Computed values

We ran PBEsol on ordered SrRu₂SiAs₀.₅P₀.₅ (Amm2) (-3% uniaxial strain along [010], other dimensions held) and found that its lowest optical phonon at the zone centre (negative if imaginary) is 122.2 cm⁻¹. Experimentally, unstrained GeO2 (rutile, P42/mnm) has a band gap of 4.68 eV (10 K, optical absorption). When GeO₂ (Pna2₁) (+1% uniaxial strain along [100]) is calculated with ωB97X, the calculated band gap is 10.7 eV.